First-principles data

formula & symmetry & system & functional & remark & result & experimental value \\
\hline
L12 NaPb3 & - & (111)-oriented surface, thickness t = 16.8 Å & DFT-PBEsol & doubtful & density of states within about 0.2 eV of the Fermi level 0.544 states/eV per atom & - \\
SnGeSeTe & R3m & (11-20)-oriented surface, thickness t = 6.3 Å & DFT (LDA) & - & computed smallest direct gap 0.611 eV & - \\
Hf5C2N3 & I4/mmm & - & PET-MAD-S 1.6 (machine-learned potential) & without LO-TO splitting & highest zone-center phonon frequency 557 cm-1 & - \\
ScInO3 & R-3 & (0001) surface, 4.7 Å film & RPBE & - & ionization energy 5.06 eV & - \\
anti-K2NiF4-type Ca4P2O & - & (100)-oriented surface, thickness t = 11.1 Å & MACE-MPA-0 (machine-learned potential) & - & surface energy 0.79 J/m2 & - \\
strontium silver arsenide (SrAg2As2) & P4/nmm & (100)-oriented surface, thickness t = 8.8 Å & DFT (LDA) & doubtful: it includes the strain energy of another functional's geometry & surface energy 0.92 J/m2 & - \\
In2AlNP2 & P3m1 & - & DFT-PBEsol & doubtful & elastic constant C44 32.69 GPa; Poisson's ratio (Hill average) 0.349; Vickers hardness (empirical estimate) 4.398 GPa; longitudinal speed of sound in a polycrystal 5.258 km/s; transverse speed of sound in a polycrystal 2.530 km/s; elastic Debye temperature 310.8 K & - \\
zirconium sulfide (ZrS) & P4/nmm & - & PW91 & - & density of states within about 0.2 eV of the Fermi level 0.648 states/eV per atom & - \\
CSi3 & Pm & Al substituting for Si (site 9 of 9), 1 in 18 & optB86b-vdW & - & density of states within about 0.4 eV of the Fermi level 0.119 states/eV per atom & - \\
Mg2AsBr & R3m & neutral bromine-site vacancy, 28 atoms per supercell, pure elements as reference & DFT-PBEsol & - & formation energy 3.77 eV & - \\
C54-TiSi2 & - & - & DFT-PBE & - & lattice constant a 4.806 Å; lattice constant b 8.267 Å; lattice constant c 8.557 Å & a = 4.8, b = 8.27, c = 8.55 Å (quoted from Rosenkranz and Frommeyer, on the paper's own axes) \\
gallium arsenide (GaAs) & - & - & DFT-PBE & - & computed band gap 0.15 eV & band gap = 1.43 eV (zincblende) \\
FeB-type HfSi & Pnma & (100)-oriented surface, thickness t = 13.6 Å & DFT-PBE & - & density of states within about 0.2 eV of the Fermi level 0.468 states/eV per atom & - \\
zinc-blende Si0.5Ge0.5 & F-43m & - & PET-OMat-S (machine-learned potential) & - & bulk modulus 72 GPa & - \\
AuHO2 & Pmn21 & sheet, 3 layers & HSE06@PBE & doubtful & ionization energy 7.73 eV & - \\
hcp Cu & P6_3/mmc & zinc on a lattice site, 6.25% Zn doping, -1.2% biaxial strain in the (0001) plane & DFT-PBE & - & density of states within about 0.4 eV of the Fermi level 0.301 states/eV per atom & - \\
indium gallium aluminum antimonide (InGa3Al2Sb6) & P3m1 & lead incorporated on the gallium sublattice (site 3 of 3), on 1 of 9 sublattice sites & DFT-PBEsol & - & lattice constant a 4.428 Å; lattice constant c 21.52 Å; mean distance from the doped site to its 4 nearest neighbours 2.922 Å; change in volume per atom 1.986 % & - \\
molybdenum cobalt sulfide (Mo2CoS4) & C2/m & (010)-oriented surface, thickness t = 8.0 Å & DFT-r2SCAN & - & density of states within about 0.2 eV of the Fermi level 0.436 states/eV per atom & - \\
Mo & - & film, in (001) orientation,, ca. 11 Å thick, outermost molybdenum exchanged for tungsten & DFT-PBEsol & - & mean distance to the nearest neighbour 2.654 Å; height between the outermost atoms 9.101 Å; distance from a replaced site to the nearest atom of the rest of the film 2.614 Å & - \\
Pb3Si2C3 & - & 2D sheet & optB88-vdW & doubtful & work function 4.30 eV & - \\
GaAl3As2Sb2 & Pm & - & PBE+D3 & - & transverse speed of sound in a polycrystal 2.861 km/s; elastic Debye temperature 317.5 K & - \\
In2Al2PAs3 & Cm & (010)-oriented surface, thickness t = 4.1 Å & DFT-PBEsol & - & mean distance to the nearest neighbour 2.414 Å; distance between the film's outermost nuclei 2.788 Å; shortest distance between two atoms 2.298 Å & - \\
CsAuBr3 perovskite & I4/mmm & (100)-oriented surface, thickness t = 4.0 Å & revTPSS & doubtful: it includes the strain energy of another functional's geometry & surface energy 0.09 J/m2 & - \\
ZnAl2S4 & Fd-3m & neutral O interstitial, 28-atom cell & DFT-r2SCAN & - & largest shift of a host atom 0.702 Å & - \\
ordered InTe0.5Se0.5 & P4/mmm & (110)-oriented surface, thickness t = 6.1 Å & AM05 & - & work function 4.51 eV & - \\
wurtzite MgTe & P6_3mc & (10-10)-oriented surface, thickness t = 7.9 Å & SCAN & - & ionization energy 6.08 eV & - \\
ZrSe2 & Pca21 & - & DFT-PBEsol & - & lattice constant a 6.674 Å; lattice constant b 6.335 Å; lattice constant c 6.381 Å; density 6.134 g/cm³; mean distance to the nearest neighbour 2.634 Å; shortest distance between two atoms 2.582 Å & ZrSe2 (P-3m1): density = 5.47 g/cm³ \\
PdAsSe & - & film, in (110) orientation,, ca. 9 Å thick, outermost selenium exchanged for sulfur & DFT-PBEsol & - & mean distance to the nearest neighbour 2.389 Å; height between the outermost atoms 8.133 Å; distance from a replaced site to the nearest atom of the rest of the film 2.209 Å & - \\
hafnium molybdenum arsenide (HfMoAs4) & Cm & zinc incorporated on the arsenic sublattice (next to 3 As, 2 Hf and 3 Mo), on 1 of 24 sublattice sites & DFT-r2SCAN & - & computed gap between filled and empty levels 0.000 eV & - \\
Au5Cd8 & I-43m & Zn substituting for Au (13-fold site), 1 in 10 & DFT-r2SCAN & - & lattice constant a 9.996 Å; mean distance from the doped site to its 13 nearest neighbours 3.049 Å; change in volume per atom -0.256 % & - \\
intermetallic Zr3Al & P6_3/mmc & (0001)-oriented surface, thickness t = 5.0 Å & DFT-PBEsol & - & work function 4.05 eV & - \\
intermetallic Li3Au & Fm-3m & neutral lithium-site vacancy (next to 4 Au and 4 Li), calculated in a cell of 32 atoms & DFT (LDA) & - & density of states within about 0.4 eV of the Fermi level 0.320 states/eV per atom & - \\